r2SCAN meta-GGA predicts that BaCaH6KLi in F-43m, #216 has a bulk modulus B of 28 GPa.
r2SCAN meta-GGA predicts that As3RbSc4Te2 in R-3m, #166 has a bulk modulus B of 59 GPa.
r2SCAN meta-GGA predicts that LiNaO in P4/nmm, #129 has a bulk modulus B of 65 GPa.
r2SCAN meta-GGA predicts that YCu3Al2 in Cmmm has a bulk modulus B of 114 GPa.
r2SCAN meta-GGA gives Hf2ZnSb3 in P-4m2 a bulk modulus B of 98 GPa.
r2SCAN meta-GGA predicts that Ag2BiNbO6 in R3, #146 has a bulk modulus B of 92 GPa.
DFT (PBEsol) predicts that CrGe6Sn6Te13 in P1, #1 has a bulk modulus B of 43 GPa.
r2SCAN meta-GGA gives AlCaPd4 in P4/mmm, #123 a bulk modulus B of 120 GPa.
r2SCAN meta-GGA gives GeScTa in P-62m, #189 a bulk modulus B of 118 GPa.
DFT (PBEsol) gives LaO8P2RbSr in P64, #172 a bulk modulus B of 85 GPa.
r²SCAN+rVV10 predicts that B3Ba5BrO9 in P21, #4 has a bulk modulus B of 61 GPa.
r²SCAN+U+rVV10 gives F15Ge2Ti2 in P3, #143 a bulk modulus B of 8 GPa.
r²SCAN+rVV10 predicts that KYSiS4 in P21 has a bulk modulus B of 30 GPa.
r2SCAN meta-GGA predicts that Ge3Na2P3 in C2/m, #12 has a bulk modulus B of 34 GPa.
DFT (PBEsol) predicts that Al7Re5Ru in P4/nmm, #129 has a bulk modulus B of 219 GPa.
r2SCAN meta-GGA gives GeTi3 in I-4, #82 a bulk modulus B of 127 GPa.
r2SCAN meta-GGA predicts that Li2CaTiO4 in P3121 has a bulk modulus B of 67 GPa.
r²SCAN+rVV10 predicts that KNaZnSiSe4 in P4/nbm has a bulk modulus B of 32 GPa.
r2SCAN meta-GGA predicts that HP3Si5 in R3m, #160 has a bulk modulus B of 29 GPa.
r2SCAN meta-GGA predicts that As24CdGe16MnP8Zn14 in P1, #1 has a bulk modulus B of 72 GPa.
r2SCAN meta-GGA predicts that Mn10Zn2C5 in C2/m has a bulk modulus B of 135 GPa.
r2SCAN meta-GGA gives Ba8In5O27Ta5 in P-3m1, #164 a bulk modulus B of 162 GPa.
DFT (PBEsol) gives UCoGeH2 in P63/mmc a bulk modulus B of 156 GPa.
r²SCAN+U predicts that Ir2Ni29O32 in R-3m, #166 has a bulk modulus B of 205 GPa.
r2SCAN meta-GGA gives Ru3Pt2 in P4/nmm a bulk modulus B of 303 GPa.
r2SCAN meta-GGA gives CoMnO6SbSc in R3, #146 a bulk modulus B of 185 GPa.
r²SCAN+rVV10 gives InRh12Sb10Se13 in P3 a bulk modulus B of 127 GPa.
r2SCAN meta-GGA gives AsNV3 in Cmcm, #63 a bulk modulus B of 158 GPa.
r²SCAN+U predicts that CaNiO3 in R-3, #148 has a bulk modulus B of 152 GPa.
In the lab, As2Fe2Sr (I4/mmm) shows a bulk modulus of 63.63 GPa (powder, 295 K, synchrotron X-ray diffraction in helium). r2SCAN meta-GGA gives As2Fe2Sr in I4/mmm, #139 a bulk modulus B of 61 GPa.
r²SCAN+U gives Mn6VSi11O30 in P1 a bulk modulus B of 132 GPa.
r²SCAN+U+rVV10 gives Al2Bi2CaMn4O16Pb in Pm, #6 a bulk modulus B of 111 GPa.